DFT results

compound & symmetry & case & method & remark & result & experiment \\
\hline
Ca3Ga & Fm-3m, no. 225 & - & BLYP & - & calculated VBM–CBM gap 0.0 eV & - \\
Nd2Co3Si5 & Ibam, no. 72 & - & PBE & - & V/N 16 Å3/atom & - \\
Pt2NiGe2 & Amm2, no. 38 & - & MACE-MPA-0 (machine-learned potential) & - & formation enthalpy -0.4 eV/atom & - \\
double perovskite Y2CoMnO6 & - & - & r2SCAN & - & magnetic moment 0.6 μB per atom & - \\
face-centered cubic gold & - & - & LDA & - & V/N 17 Å3/atom & volume = 16.88 Å³/atom (293 K, diffraction) \\
GdFe2Si2 & I4/mmm, no. 139 & at the lattice parameters of GdRu2Si2 & PBEsol & - & D(E) averaged from about 0.2 eV below to about 0.2 eV above EF 0.762 states/eV per atom; spin polarization near the Fermi level -0.98 %; highest spin moment of any atom 6.812 μB & - \\
MoTiN2 & R-3m, no. 166 & - & PBEsol & - & crystallographic density Dx 7.462 g/cm3; average nearest-neighbor distance ⟨dNN⟩ 2.104 Å; length of lattice vector a 2.980 Å; c lattice constant 14.92 Å; ⟨d⟩ from the Mo site to its 6 NNs 2.163 Å & - \\
ordered In0.75Ga0.25Se0.5S0.5 & P3m1, no. 156 & - & revPBE+D3(BJ) & doubtful: it includes the strain energy of another functional's geometry & formation enthalpy -0.5 eV/atom & - \\
ordered BiSbS1.5Te1.5 & Cm, no. 8 & uniaxial [010] strain of +1.5% & HSE06@PBE & - & calculated VBM–CBM gap 0.0 eV & - \\
Mo3ReS8 & Pm, no. 6 & - & GFN1-xTB (tight binding) & doubtful: it relaxed to a cell whose proportions differ from the given one's by over 8% & V/N 18 Å3/atom & - \\
Re2N & P6_3/mmc, no. 194 & - & PBE & - & length of lattice vector a 2.855 Å; c lattice constant 9.858 Å; crystallographic density Dx 18.44 g/cm3; average nearest-neighbor distance ⟨dNN⟩ 2.177 Å & a = 2.83, c = 9.88 Å (synchrotron powder X-ray diffraction) \\
KMn3F7 & Imma & - & PBE+U & - & length of lattice vector a 7.447 Å; unit-cell parameter b 11.26 Å; c lattice constant 7.731 Å & - \\
RbO4Cl & F-43m & - & PET-OMat-S (machine-learned potential) & without LO-TO splitting & highest Γ-point phonon frequency 1014 cm^-1 & - \\
SnGe7 & P-43m & - & GFN1-xTB (tight binding) & - & bulk modulus 69 GPa & - \\
CuTa & Pm-3m, no. 221 & - & PBEsol & - & crystallographic density Dx 13.87 g/cm3; average nearest-neighbor distance ⟨dNN⟩ 2.669 Å; length of lattice vector a 3.082 Å; ⟨d⟩ from the Ta site to its 8 NNs 2.669 Å & - \\
Ti4C3N & Pm-3m, no. 221 & +1.6% (001) biaxial strain & PBE & - & D(E) averaged from about 0.2 eV below to about 0.2 eV above EF 0.232 states/eV per atom; strain energy 8.824 meV per atom; average of the two in-plane principal stresses (tension taken as positive) 8.630 GPa & - \\